SiGe in P3m1, aluminum incorporated on the silicon sublattice (AlSi), 1 in every 18 substituted
functional: vdW-DF-cx
remark: doubtful: it includes the strain energy of another functional's geometry
substitution energy: 0.3 eV

SnSSe in P3m1, phosphorus incorporated on the sulfur sublattice (PS) (site 1 of 2), 1 in every 8 substituted
functional: PBE+D3
remark: doubtful
net spin moment of the cell: 0.371 μB
largest spin moment on one atom: 0.154 μB

boron nitride in P-6m2, atomically thin sheet, 4L
functional: r2SCAN meta-GGA
computed smallest direct gap: 5.073 eV
measured: BN (hexagonal (h-BN), P63/mmc): smallest direct gap 6.45 eV (film, doped, 300 K, photocurrent excitation spectroscopy)

Rb2WO4 in P-1, neutral O vacancy (site 2 of 3), 28-atom cell, from the pure elements
functional: DFT (PBEsol)
formation energy: 5.1 eV

SnPt3S2Se6 in P3m1, neutral Pt vacancy (site 1 of 3), 36-atom cell
functional: optB88-vdW
remark: doubtful
density of states within about 0.4 eV of the Fermi level: 0.332 states/eV per atom

monoclinic ZrO2 in P21/c, (001) surface, 10.4 Å film
functional: r2SCAN meta-GGA
electron affinity: 3.3 eV
measured: ZrO2 (phase not stated): electron affinity 2.4 eV

zirconium nitride bromide in Pmmn, atomically thin sheet, 2L
functional: HSE06@PBE
ionization energy: 7.0 eV

Rh in Fm-3m, (111) surface, 11.1 Å film
functional: WC
density of states within about 0.2 eV of the Fermi level: 1.631 states/eV per atom

SiGe2N4 (010) surface in P21/m, 6.0 Å slab
functional: r2SCAN meta-GGA
ionization energy: 6.4 eV

W4SSe7 in Cm, sheet, 1 layer
functional: DFT-LDA
remark: doubtful
electron affinity: 3.9 eV

ReRu3 (0001) surface in P63/mmc, 8.7 Å slab
functional: RPBE
density of states within about 0.2 eV of the Fermi level: 1.227 states/eV per atom

TlYS2 (11-20) surface in R-3m, 4.0 Å slab
functional: WC
ionization energy: 5.5 eV

cobalt in Fm-3m
functional: optB88-vdW
volume: 11 Å³/atom
measured: volume 11.17 Å³/atom (diffraction)

CdZn4S5 (100) surface in I-4m2, 7.8 Å slab
functional: Stillinger-Weber (force field)
surface energy: 1.1 J/m2

MnCoPdNi in Pmm2
functional: DFT (PBEsol)
density of states within about 0.2 eV of the Fermi level: 0.861 states/eV per atom
mean Fermi velocity: 2.664 10⁵ m/s
spin polarisation near the Fermi level: -41.19 %
largest spin moment on one atom: 3.353 μB

Bi4SeS3I4 in Pm
functional: GLLB-SC
remark: doubtful
hole mass (harmonic mean over directions): 2.892 m_e

TiNiGe (010) surface in Pnma, 7.5 Å slab
functional: r2SCAN meta-GGA
mean distance to the nearest neighbour: 2.380 Å
distance between the film's outermost nuclei: 6.055 Å
shortest distance between two atoms: 2.311 Å

Ge2N2O in Cmc21, (110) surface, 4.9 Å film
functional: DFT (PBEsol)
surface energy: 1.4 J/m2

Ca4P2O in I4/mmm, (100) surface, 4.5 Å film
functional: DFT (PBEsol)
mean distance to the nearest neighbour: 2.519 Å
distance between the film's outermost nuclei: 2.442 Å
shortest distance between two atoms: 2.229 Å

GaAl3O6 in R3, neutral Al vacancy (site 2 of 3), 40-atom cell
functional: WC
computed widest gap near the Fermi level: 4.366 eV
computed gap between filled and empty levels: 0.000 eV
measured: GaAl3O6 (alloy, R-3c): band gap 7.88 eV (film, XPS energy-loss onset)

SrCaSn2O6 in Fm-3m
functional: DFT (PBE)
remark: doubtful
hole mass (harmonic mean over directions): 1.035 m_e

Li12WMoN8 in P-4m2, neutral N vacancy (next to 6 Li and 1 Mo), 44-atom cell, from the pure elements
functional: DFT (PBEsol)
formation energy: 3.7 eV

GeCS4 in I-4, In substituting for Ge, 1 in 5
functional: r2SCAN meta-GGA
net spin moment of the cell: 0.998 μB
largest spin moment on one atom: 0.090 μB

Hf2TeSeS2, atomically thin sheet
functional: DFT (PBE)
electron affinity: 4.9 eV

Cu3Ni in Pm-3m
functional: AM05
computed band gap: 0.0 eV
measured: Cu0.75Ni0.25 (alloy, Fm-3m): band gap 0 eV (metallic, no gap)

W2MoSi6 (100) surface in C2/m, 5.9 Å slab
functional: MACE-MPA-0 (machine-learned potential)
surface energy: 2.3 J/m2

vanadium tetrafluoride in P21/c, atomically thin sheet, 1L nanosheet
functional: PBE+D3(BJ)
net magnetic moment: 0.2 μB/atom

germanium phosphide, neutral vacancy on the germanium sublattice (VGe) (site 3 of 3) in a sheet, Ge-rich limit, 36-atom supercell
functional: PET-MAD-S 1.6 (machine-learned potential)
formation energy: 1.7 eV

spinel CdIn2O4 in Fd-3m
functional: DFT (PBE)
bulk modulus: 126 GPa

lonsdaleite-type tin (0001) surface, hydrogen-terminated film, 15.4 Å thick
functional: PBE+D3
remark: doubtful
density of states within about 0.2 eV of the Fermi level: 0.025 states/eV per atom

WP2 in Cmc21, (010) surface, 5.6 Å film
functional: PET-OMat-S (machine-learned potential)
surface energy: 1.2 J/m2

GaBSb2 (11-20) surface in R3m, 8.0 Å slab
functional: DFT (PBEsol)
surface energy: 0.5 J/m2